When LiCa₉PbCuNi₄Si₈O₃₂ (space group P1) is calculated with r²SCAN, the site magnetic moment (max.) is 1.66 Bohr magnetons, the spontaneous magnetization is 0.00 T and the energy change from FM to the most stable non-FM ordering is -1 meV per magnetic atom.
We ran r²SCAN+rVV10 on RbDyS₂ (space group R3̄m) and found that its E_f is -2.18 eV per atom.
When Ca₄Bi₄UO₁₃ (space group P4/m) is calculated with HSE, the calculated band gap E_g is 2.67 eV.
We ran r²SCAN on the (118) facet of LaIr₂Si (space group I4₁/amd) and found that its surface energy σ is 1.62 J/m2.
We ran r²SCAN on NaRhPtSi (space group Cmcm) and found that its modulus of elasticity in shear is 37 GPa and its E-modulus is 100 GPa.
When Ta₄₁Si₂₃ (space group P422) is calculated with r²SCAN (remark: with spin-orbit coupling), the ΔE vs. competing phases is 32 meV atom⁻¹.
When Pb₃TiO₅ (space group P2₁) is calculated with r²SCAN, the acceptor ionisation energy in the hydrogen-like model is 113.5 meV, the hydrogenic acceptor radius is 3.9 angstrom, the E_b (hydrogenic donor) is 62.1 meV, the hydrogenic donor radius is 6.7 angstrom and the static permittivity ε_s in the screened Coulomb potential of a point charge is 18.2.
When the (110) facet of Be₂GeSiAs₄ (space group I4̄) is calculated with r²SCAN, the surface energy σ is 0.96 J/m2.
We ran r²SCAN+rVV10 on the (010) surface of Sc3ZrAlSi2Te (space group Cmcm) and found that its E_vac − E_F is 4.02 eV.
We ran a learned potential (on structures that it relaxed and DFT didn't) on CaWO4 (space group I41/a) (ion: H, by: interstitial, directions: 3) and found that its E_m (H_i, 3D, MLIP) is 0.63 eV.
When the (001) facet of Lu₂Sc₃O₇ (space group Cm) is calculated with r²SCAN, the surface energy σ is 1.15 J/m2.
When Ni₇CuGe₂Si₂ (space group Pm) is calculated with r²SCAN, the density ρ is 8.32 g cm⁻³, the ΔE vs. competing phases is 44 meV atom⁻¹, the E_coh per atom is 4.80 eV per atom and the Fermi-level density of states is 0.44 per eV per atom.
We ran r²SCAN on HfTa2V2C4As (space group P63/mmc) and found that its average volume per atom is 11.7 Å^3/atom.
We ran r²SCAN+rVV10 on CdInF₃ (space group Pnma) and found that its modulus of elasticity in shear is 16 GPa and its E-modulus is 42 GPa.
We ran r²SCAN on AcAl₄ (space group Imma) and found that its E_f is -0.24 eV per atom.
We ran r²SCAN on Rb2ZrTi2O7 (space group P21/m) and found that its density ρ is 4.38 g cm⁻³, its ΔE vs. competing phases is 51 meV atom⁻¹ and its E_coh per atom is 6.10 eV per atom.
When alpha-As₄S₄ is calculated with r²SCAN+rVV10, the average volume per atom is 25.0 Å^3/atom. Experiment gives it a volume of 25.00 Å³/atom (293 K, diffraction).
When CdSiAs₂ (space group P4̄m2) is calculated with r²SCAN+rVV10, the average volume per atom is 23.7 Å^3/atom.
When Cr2B9P13 (space group Amm2) is calculated with r²SCAN, the bulk modulus is 146 GPa.
We ran r²SCAN on a neutral yttrium vacancy in Y₉Co₈Ga₂Al₅ (space group Pm) (Y-rich) and found that its E_f is 0.98 eV.
We ran r²SCAN+rVV10 on the (210) facet of CdSiP₂ (space group Pna2₁) (remark: may be polar) and found that its surface energy σ is 0.90 J/m2.
We ran r²SCAN on the (110) facet of Ti₄As₃ (space group I4̄3d) and found that its E_vac − E_F is 3.25 eV.
When PtAu₇ (space group Fm3̄m) is calculated with r²SCAN, the net spin moment is 0.00 μ_B/atom.
We ran r²SCAN+rVV10 on Cd₁₄SnTe₁₆ (space group I4̄2m) and found that its modulus of elasticity in shear is 13 GPa and its E-modulus is 34 GPa.
We ran r²SCAN on YHfRu₂ (space group Fm3̄m) and found that its average volume per atom is 18.0 Å^3/atom.
We ran derived from HSE06, and from a hydrogen-like model (on r²SCAN's band mass), and from the study of a defect (r²SCAN, against HSE06's band edges) on a hydrogen interstitial in LiInO₂ (space group R3̄m) and found that its energy of formation of singly positively charged hydrogen with the Fermi energy at the hydrogen donor level is 1.83 eV.
When YInP₂ (space group P3m1) is calculated with HSE, the calculated band gap E_g is 1.34 eV.
We ran r²SCAN+rVV10 on PdRuSi₂Te₂ (space group P2₁/c) and found that its average volume per atom is 19.6 Å^3/atom.
We ran a fit to the RPA's screening (on r²SCAN's bands) on SbO(PO₄) (space group P4/n) and found that its range-separation parameter is 1.45 Å⁻¹.
We ran r²SCAN+rVV10 on CaLu2ZrSeS5 (space group Cm) and found that its density ρ is 4.82 g cm⁻³, its ΔE vs. competing phases is 16 meV atom⁻¹ and its E_coh per atom is 5.71 eV per atom.
We ran r²SCAN on FeVW₄Se₁₂ (space group Pm) and found that its average volume per atom is 21.5 Å^3/atom.
We ran r²SCAN on Ag₂HgSiO₄ (space group Fmm2) and found that its average volume per atom is 14.4 Å^3/atom.